Crystal, Space group, Theory, Remark, Energy of formation [eV per atom], observed
tetragonal TlPt2Np2, P4/mbm, DFT (LDA), not the ground state, -0.1, -
monoclinic SOI2, P21/m, r2SCAN+D4, doubtful: it includes the strain energy of another functional's geometry, -0.5, -
orthorhombic CuAgNiCo, Pmm2, DFT (r2SCAN), -, 0.3, -
rhombohedral Ga6InN7, R3, DFT (r2SCAN), -, -0.5, -
rhombohedral InGa4As3Bi2, R3m, MACE-MPA-0 (machine-learned potential), -, -0.1, -
trigonal MnAgKCl6, P312, r2SCAN+rVV10, -, -1.3, -
rhombohedral Sn6GeSi3, R3m, PET-OMAD-S (machine-learned potential), -, 0.1, -
orthorhombic CuAsTe3, Cmc21, vdW-DF3-opt2, -, 0.1, -
K3TeO3F3, R3, DFT (PBEsol), -, -2.0, -
NbC, P-6m2, OFR2, -, -0.3, "NbC (face-centred cubic, Fm-3m): formation enthalpy = -140.6 kJ/mol"
rhombohedral Sn3TiS7Se, R3m, PET-MAD-S 1.6 (machine-learned potential), -, -0.7, -
orthorhombic HfAgScSe4, Imma, DFT (r2SCAN), -, -1.4, -
orthorhombic MgSi2O5, Cmcm, hybrid DFT (HSE06), -, -2.7, -
V4ZnC2As, P-6m2, DFT (PBEsol), -, -0.5, -
Zr6In2N, P4/mmm, DFT (r2SCAN), -, -0.7, -
rhombohedral Hg2Zn2S3Te, R3m, DFT (PBEsol), -, -0.4, -
monoclinic Co2Fe13, C2/m, PET-OMat-S (machine-learned potential), -, 0.0, -
trigonal Sn3Ni2, P-3m1, DFT (PBEsol), -, -0.1, -
trigonal BiMgRaH, P3m1, PET-MAD-S 1.6 (machine-learned potential), -, -0.7, -
tetragonal HgCuAgGeS4, I-4, hybrid DFT (HSE06), -, -0.3, -
Mn3PtPdNi7, Fmmm, DFT (PBEsol), -, -0.1, -
tetragonal CuCo2Zr3, P4/mmm, DFT (r2SCAN), -, -0.2, -
tetragonal PtZr8, I4/mmm, PET-MAD-S 1.6 (machine-learned potential), -, -0.2, -
NaF2H, R-3m, DFT (r2SCAN), -, -2.4, "formation enthalpy = -920.5 kJ/mol, or -2.385 eV/atom (298.15 K, evaluated thermochemical table)"
tetragonal Zr2Ba2N5, P4/mmm, DFT (r2SCAN), -, -1.0, -
rhombohedral Cu4Co3, R3m, PET-OMat-S (machine-learned potential), -, 0.1, -
cubic MgAuY2, Fm-3m, PET-MAD-S 1.6 (machine-learned potential), -, -0.5, -
chalcopyrite copper indium ditelluride, -, r2SCAN+D3(BJ)-ATM, -, -0.3, formation enthalpy = -107.1 kJ/mol
cubic ZnIr7, Fm-3m, hybrid DFT (HSE06), doubtful: it includes the strain energy of another functional's geometry, -0.1, -
triclinic AlGaCdSe2TeS, P1, DFT (LDA), doubtful: it includes the strain energy of another functional's geometry, -0.6, -
zinc-blende strontium monoxide, -, hybrid DFT (HSE06), -, -2.6, "SrO (Fm-3m): formation enthalpy = -592 kJ/mol (298 K, Kubaschewski thermochemical tables)"
orthorhombic Hg2Pb3S4Te, Imm2, hybrid DFT (HSE06), -, -0.3, -